Computed values

Experimentally, H2CdO2 (P-3m1) has a highest zone-centre phonon of 3607 cm⁻¹ (powder, infrared absorption). We ran r2SCAN meta-GGA on gamma-H2CdO2 (remark: without LO-TO splitting) and found that its highest optical phonon frequency at Γ is 3777 1/cm.
We ran MACE-MPA-0 (machine-learned potential) on wurtzite indium phosphide (-2.4% axial strain along [11-20] at fixed cross-section) and found that its E_strain is 5.236 meV atom⁻¹ and its axial stress under uniaxial loading (tensile positive) is -2.667 GPa.
We ran rSCAN on tungsten monosulfide (WS) [P-6m2, #187] (remark: doubtful: it includes the strain energy of another functional's geometry) and found that its formation energy is 0.1 eV per atom.
We ran DFT (PBEsol) on ordered K0.5Li0.5I [Cmcm, #63] and found that its average ε∞ is 3.217 and its direction-averaged n(0) is 1.794.
When unstrained KNbO3 (Amm2) is measured, the electronic permittivity is 4.5 (single crystal, at 1060 nm, square of refractive index at 1.06 um), the refractive index is 2.33 (at 633 nm) and the size of the birefringence is 0.1478 (single crystal). When tetragonal perovskite potassium niobate (+2% [001] uniaxial strain) is calculated with r2SCAN+D3(BJ)-ATM, the frequency of the lowest Γ-point optical mode (negative values denote imaginary frequencies) is -59.55 1/cm, the average ε∞ is 4.938, the direction-averaged n(0) is 2.222 and the ne − no is -0.245.
When BaNiO3 (P63mc) is measured, the volume is 13.20 Å³/atom (diffraction). We ran r2SCAN meta-GGA on barium nickelate (BaNiO3) [Pm-3m, #221] and found that its volume is 12 A^3/atom.
When AlHfPtPd [F-43m, #216] is calculated with DFT (PBEsol) (remark: without LO-TO splitting), the highest optical phonon frequency at Γ is 236 1/cm.
We ran rMS-RPBEl on Rh3NiGa2 [P-3m1, #164] and found that its density of states within about 0.2 eV of the Fermi energy is 0.500 states/eV per atom, its spin polarisation in the vicinity of the Fermi level is -46.62 % and its largest on-site spin moment is 1.016 μB.
When LaYBi2O4Se2 [Amm2, #38] is calculated with DFT-LDA (remark: doubtful: it includes the strain energy of another functional's geometry), the mixing energy relative to LaBiO2Se and YBiO2Se in the I4mm structure is 2.712 meV atom⁻¹.
We ran DFT (PBEsol) on NiPd5GeSi2 [Amm2] (remark: without LO-TO splitting) and found that its highest optical phonon frequency at Γ is 380 1/cm.
When NaHClF [Pmn21] is calculated with r2SCAN+D3(BJ)-ATM, the formation energy is -1.9 eV per atom.
We ran GFN1-xTB (tight binding) on Ru7Cu [Cmm2] and found that its volume is 14 A^3/atom.
When MgCd2Zn3Se6 [P3m1] is calculated with MACE-MPA-0 (machine-learned potential), the volume is 26 A^3/atom.
When Ca2AlF8 [C2/m, #12] is calculated with HSE06 hybrid DFT, the formation energy is -3.4 eV per atom.
We ran HSE06 hybrid DFT on Ba2AgP [R-3m] (on the lattice of Ba2AgAs) and found that its theoretical smallest direct gap is 1.480 eV.
When WTiS2Se2 [P-6m2, #187] is calculated with BEEF-vdW, the volume is 22 A^3/atom.
When YNi2In4 [I4/mmm, #139] is calculated with r2SCAN meta-GGA (remark: doubtful), the basal-plane resistivity due to electron-phonon scattering at 300 K is 60.41 μΩ-cm.
When TiNbNi [I4mm] is calculated with SevenNet-0 (machine-learned potential), the Hill shear modulus is 21.83 GPa, the VRH-averaged elastic modulus E is 62.70 GPa, the second-order elastic constant C11 is 195.0 GPa, the second-order elastic constant C12 is 157.5 GPa, the second-order elastic constant C13 is 145.8 GPa and the second-order elastic constant C33 is 193.1 GPa.
Experiment gives unstrained NbS2 (rhombohedral, R3m) a = 3.33, c = 17.91 Å and a density of 4.4 g/cm³ (298 K). We ran r2SCAN+D3(BJ) on 3R-niobium disulfide (-0.5% isotropic strain within the (0001) plane) and found that its a is 3.315 Å, its lattice constant c is 18.21 Å, its theoretical density is 4.513 g/cm^3, its nearest-neighbor distance averaged over all atoms is 2.467 Å, its distance from niobium to the closest atom in its first coordination shell is 2.466 Å and its maximum first-shell Nb–neighbour separation r_max is 2.470 Å.
We ran DFT (PBEsol) on ordered Ag2ZrSe1.5S1.5 [Cm, #8] and found that its theoretical density is 6.028 g/cm^3, its nearest-neighbor distance averaged over all atoms is 2.483 Å, its a is 19.32 Å, its unit-cell parameter b is 3.871 Å, its lattice constant c is 6.976 Å and its lattice angle β of the conventional cell is 90.07 deg.
When Zn7S4Te3 [R3m, #160] is calculated with r2SCAN meta-GGA, the hole effective mass mh* harmonically averaged over directions is 0.313 m_e.
When ScZr2Ga6 [P6/mmm, #191] is calculated with HISS, the theoretical band-gap energy is 0.0 eV.
When Ir2B [P63/mmc] is calculated with DFT (PBEsol), the volume is 12 A^3/atom.
When YTiIrZn [F-43m] (on the lattice of YScIrZn) is calculated with r2SCAN meta-GGA, the nearest-neighbor distance averaged over all atoms is 2.922 Å and the mean bond length between the Ti site and its 8 nearest neighbours is 2.922 Å.
We ran HSE06 hybrid DFT on ordered RbGaSi0.5Ge0.5 [P-6m2, #187] (+3% isotropic strain within the (0001) plane) and found that its volume is 32 A^3/atom.
When Sr2CdSe3 [Immm, #71] is calculated with TM, the volume is 28 A^3/atom.
We ran DFT (PBEsol) on InSeS [P21/c] and found that its me* is 0.42 m_e.
When Ag3AuSe2 [R32, #155] is calculated with DFT (PBEsol), the second-order elastic constant C33 is 180.6 GPa, the second-order elastic constant C44 is 7.16 GPa, the Voigt-Reuss-Hill Poisson ratio ν_VRH is 0.425, the polycrystalline longitudinal elastic wave velocity vl is 3.101 km/s, the vt (polycrystal) is 1.122 km/s and the Debye characteristic temperature from elastic data is 136.8 K.
When AgAl2AsTe2 [I-4m2, #119] is calculated with DFT (PBEsol), the theoretical smallest direct gap is 0.763 eV.
We ran SevenNet-0 (machine-learned potential) on Rb2CdF2Br2 [I4/mmm, #139] and found that its frequency of the lowest Γ-point optical mode (negative values denote imaginary frequencies) is 37.95 1/cm.
We ran WC on LaHf2Zn3In6 [C2/m, #12] and found that its theoretical band-gap energy is 0.0 eV.
When β-BaZn2As2 [I4/mmm] is calculated with HSE06 hybrid DFT (remark: doubtful: it includes the strain energy of another functional's geometry), the formation energy is -0.8 eV per atom.